Computed values

| Compound | Symmetry | Case | Functional | Remark | Result | experiment |
|---|---|---|---|---|---|---|
| FeCoNi2 | P4/mmm | - | MACE-MPA-0 (machine-learned potential) | - | Hill-averaged shear modulus GH 97.97 GPa; Young's modulus E in the Hill approximation 252.5 GPa; stiffness matrix element C11 276.4 GPa; stiffness matrix element C12 173.0 GPa; stiffness matrix element C13 147.1 GPa; stiffness matrix element C33 302.9 GPa | - |
| wurtzite indium phosphide | P6_3mc | - | HSE06 | - | Hill-averaged shear modulus GH 35.61 GPa; Young's modulus E in the Hill approximation 90.76 GPa; stiffness matrix element C11 117.6 GPa; stiffness matrix element C12 46.17 GPa; stiffness matrix element C13 34.64 GPa; stiffness matrix element C33 137.5 GPa | InP (F-43m): shear modulus 34.3 GPa (isotropic average of measured elastic constants), Young's modulus 89 GPa |
| CdZnC2N4 | R-3m | (1+1) SL | BEEF-vdW | - | strong optical absorption onset E_onset at 10 μm⁻¹ 3.751 eV; reflectance (589 nm) 15.82 %; real part of the complex refractive index at 589 nm 2.321; Im(ñ) at 589 nm 0.000; real part of the complex refractive index at 193 nm 2.080; Im(ñ) at 193 nm 1.059 | - |
| Te2As2S | - | sheet | r²SCAN+D3(BJ) | - | electron affinity χ 3.88 eV | - |
| AlNb | P4/mmm | - | PBEsol+DMFT | - | maximum PM-phase persistent d-shell moment 0.093 Bohr magnetons; maximum equal-time d-shell moment 1.716 Bohr magnetons; quasiparticle mass enhancement 1/Z 1.100 | - |
| Mg2SrBaP2H2 | P3m1 | (2+2) SL | PBEsol | - | hole effective mass (harmonic mean over directions) 0.511 m₀ | - |
| AuLa2LiO2S2 | P-4m2 | - | r2SCAN | - | volume 18.0 Å³/atom | - |
| SrRhNiSb2 | P4/nmm | - | TPSS | - | D(E) averaged from about 0.4 eV below to about 0.4 eV above EF 0.615 states/eV per atom | - |
| LaYFe2C4 | P1 | 1 + 1 superlattice | PBEsol | doubtful | volume 12.5 Å³/atom | - |
| Sc4Mn4Si3Ge | Pm | - | r2SCAN | - | a-axis length 6.739 Å; lattice parameter b 3.864 Å; length of lattice vector c 7.819 Å; calculated density 4.539 g/cc; mean nearest-neighbor separation 2.614 Å; ∠(a, c) of the conventional cell 90.18 ° | - |
| SnAg2AsS4 | P1 | - | r2SCAN | - | E_f -0.20 eV/atom | - |
| SnHgSrBa | P4/mmm | (1+1) SL | HSE06 | doubtful: it includes the strain energy of another functional's geometry | E_f -0.62 eV/atom | - |